Calculations on CsBaBr3 (space group Pnma, no. 62) with DFT (PBEsol) yield a bulk elastic modulus of 15 GPa.
Calculations on Au3InGe4 (space group P-3m1, no. 164) with PET-MAD-S 1.6 (machine-learned potential) yield a bulk elastic modulus of 66 GPa.
With SevenNet-0 (machine-learned potential), we obtain for Ba3Al2SnO8 (space group Cm, no. 8) a bulk elastic modulus of 66 GPa.
Experiment gives SnO (P4/nmm) a bulk modulus of 35 GPa. Calculations on α-tin monoxide with rev-vdW-DF2 yield a bulk elastic modulus of 39 GPa.
Calculations on BaTaPO2 (space group P4/mmm) with MACE-MPA-0 (machine-learned potential) yield a bulk elastic modulus of 118 GPa.
Calculations on In4Ga2P3As3 (space group Cm, no. 8) with MACE-MPA-0 (machine-learned potential) yield a bulk elastic modulus of 62 GPa.
With r2SCAN+D3(BJ), we obtain for CdZn3Te4 (space group P-43m, no. 215) a bulk elastic modulus of 49 GPa.
In the lab, unstrained FeS2 (pyrite, Pa-3) shows a bulk modulus of 142.7 GPa (single crystal, 298 K, adiabatic). Calculations on FeS2 (space group Pnnm) (on the lattice of FeSe2) with r2SCAN meta-GGA yield a bulk elastic modulus of 51 GPa.
In experiments on SnS (alpha), the bulk modulus is 36.6 GPa. Calculations on NaCl-type tin monosulfide with DFT (PBEsol) yield a bulk elastic modulus of 61 GPa.
With PET-OMat-S (machine-learned potential), we obtain for In2GaAl3N6 (space group P3m1, no. 156) a bulk elastic modulus of 157 GPa.
Experimentally, Ge (Fd-3m) has a bulk modulus of 77 GPa (experimental reference value). Calculations on diamond-cubic germanium (space group Fd-3m, no. 227) with GFN1-xTB (tight binding) yield a bulk elastic modulus of 70 GPa.
Experiment gives GaN (P63mc) a bulk modulus of 188 GPa (hexagonal). Calculations on wurtzite gallium nitride with DFT (PBEsol) yield a bulk elastic modulus of 189 GPa.
Calculations on palladium silicide (space group Fm-3m, no. 225) with PET-OMat-S (machine-learned potential) yield a bulk elastic modulus of 157 GPa.
Calculations on HfSi7C8 (space group Pm, no. 6) with PET-OMAD-S (machine-learned potential) yield a bulk elastic modulus of 198 GPa.
Experimentally, Ru (P63/mmc) at ambient pressure has a bulk modulus of 320.8 GPa (298 K, isothermal). Calculations on fcc ruthenium (under 4 GPa) with GFN1-xTB (tight binding) yield a bulk elastic modulus of 238 GPa.
Calculations on K2Na2PBr (space group P4mm, no. 99) with DFT-LDA yield a bulk elastic modulus of 21 GPa.
With SevenNet-0 (machine-learned potential), we obtain for AgGaSn2O6 (space group R3, no. 146) a bulk elastic modulus of 139 GPa.
With SevenNet-0 (machine-learned potential), we obtain for potassium iron(II) fluoride (space group Pm-3m, no. 221) (remark: not the ground state) a bulk elastic modulus of 56 GPa.
With DFT (PBE), we obtain for Ba2GdSbO6 double perovskite a bulk elastic modulus of 127 GPa.
With PET-OMat-S (machine-learned potential), we obtain for LiOs2AgO6 (space group R32) a bulk elastic modulus of 177 GPa.
With SevenNet-l3i5 (machine-learned potential), we obtain for YGaO3 (space group P6_3cm, no. 185) (with the lattice vectors of ScGaO3) a bulk elastic modulus of 246 GPa.
With r2SCAN meta-GGA, we obtain for SnGe11 (space group P3m1, no. 156) a bulk elastic modulus of 66 GPa.
Calculations on Mn2Ni4MgSi (space group R-3m, no. 166) with SevenNet-l3i5 (machine-learned potential) yield a bulk elastic modulus of 124 GPa.
Calculations on B20 cobalt monogermanide (space group P2_13, no. 198) with r2SCAN meta-GGA yield a bulk elastic modulus of 178 GPa.
In experiments on Fe (Im-3m), the bulk modulus is 168 GPa. With PET-OMat-S (machine-learned potential), we obtain for hcp Fe (space group P63/mmc) a bulk elastic modulus of 206 GPa.
In experiments on Mo (Im-3m), the bulk modulus is 272.5 GPa (298 K, isothermal). With r2SCAN+rVV10, we obtain for body-centered cubic molybdenum a bulk elastic modulus of 279 GPa.
With DFT-LDA, we obtain for Ru3Ge (space group Pm-3m, no. 221) a bulk elastic modulus of 295 GPa.
With PBE+D3(BJ), we obtain for Cd2AsI (space group R3m, no. 160) (with the lattice vectors of Cd2AsBr) a bulk elastic modulus of 30 GPa.
With GFN1-xTB (tight binding), we obtain for Ga8P7Sb (space group Cm, no. 8) a bulk elastic modulus of 66 GPa.
With EAM (force field), we obtain for CoCuAl (space group F-43m, no. 216) a bulk elastic modulus of 113 GPa.
With DFT (PBE), we obtain for cubic perovskite barium metaplumbate a bulk elastic modulus of 91 GPa.
Calculations on Mg3S2Te (space group P3m1, no. 156) with DFT (PBE) yield a bulk elastic modulus of 45 GPa.